Within AM05, RbCuAlN₂ (space group P4̄m2, tetragonal) (under biaxial strain of +1% in the (001) plane, other dimensions fixed) is found to have a density of states within about 0.2 eV of the Fermi level of 0.611 states/eV per atom, a spin polarisation near the Fermi level of 14.61 % and a largest spin moment on one atom of 0.149 μB.
Within GFN1-xTB (tight binding), Nb₂WMoS₈ (space group Pmm2, orthorhombic) (remark: doubtful: it relaxed to a cell whose proportions differ from the given one's by over 8%) is found to have a lowest optical phonon at the zone centre (negative if imaginary) of 25.78 cm⁻¹.
trigonal BaSi₂ was studied in DFT-r2SCAN (remark: doubtful), where its mean Fermi velocity equals 5.711 10⁵ m/s.
Within DFT-r2SCAN, BAlSb₂ (space group R3m, rhombohedral) (+1% biaxial strain parallel to (0001)) is found to have a calculated band gap of 0.00 eV.
As measured, unstrained LiNbO3 (R-3c) has a volume of 10.29 Å³/atom (diffraction). paraelectric LiNbO3 (space group R-3c) (-3% biaxial strain in the (0001) plane) was studied in PET-OMAD-S (machine-learned potential), where its volume equals 10.2 Å³ per atom.
Within DFT-PBEsol, SnGe6Si (space group Cm) (+3% biaxial strain in the (001) plane) is found to have a density of states within about 0.2 eV of the Fermi level of 0.065 states/eV per atom, an energy relative to the unstrained cell of 16.13 meV/atom and a mean in-plane stress, positive in tension of 3.467 GPa.
Within DFT-PBE, ScInGa₂N₄ (space group Pm, monoclinic) (+1.5% uniaxial strain parallel to [100]) is found to have a lattice constant a of 5.454 Å, a lattice constant b of 3.361 Å, a lattice constant c of 5.906 Å, a density of 5.449 g/cm³, a mean distance to the nearest neighbour of 2.012 Å and a shortest distance from Ga to its first shell of neighbours of 1.959 Å.
Within DFT-PBEsol, Ba₂HfPbO₆ (space group P4/mmm, tetragonal) (under biaxial strain of +1.5% in the (001) plane, other dimensions fixed) is found to have an electron effective mass of 0.17 electron masses.